Simulation summary

- lanthanum sulfide in Pnma: HSE06@PBE calculated smallest direct gap 1.724 eV [measured: La2S3 (γ, Th3P4-defect structure, I-43d): optical gap = 2.8 eV]
- orthorhombic silicon diphosphide in Pbam, 2D slab, number of layers: 1: HSE06@PBE calculated smallest direct gap 2.258 eV [measured: bulk SiP2 (Pbam): optical gap = 1.89 eV (300 K, optical absorption)]
- ordered Cd0.5Zn0.5S (11-20) in R3m, film thickness 3.9 Å: PW91 calculated smallest direct gap 2.636 eV
- Al6As5P (010) in Cm, film thickness 6.0 Å: PBE+D3(BJ) calculated smallest direct gap 0.414 eV
- Mo2STe3 in Pmc21, sheet, 1 layer: rev-vdW-DF2 calculated smallest direct gap 1.169 eV
- Sb2SeTe2 in Pm: rSCAN calculated smallest direct gap 0.437 eV [measured: Sb2SeTe2 (alloy, R-3m): band gap = 0.42 eV (98 K, FTIR)]
- cubic boron arsenide (110) in F-43m, film thickness 10.1 Å: PBE+D3(BJ) calculated smallest direct gap 1.578 eV [measured: bulk BAs (F-43m): smallest direct gap = 4.12 eV (298 K, ellipsometry)]
- ordered Ge0.5Si0.5O2 (100) in Cmmm, film thickness 9.1 Å: DFT-r2SCAN calculated smallest direct gap 3.317 eV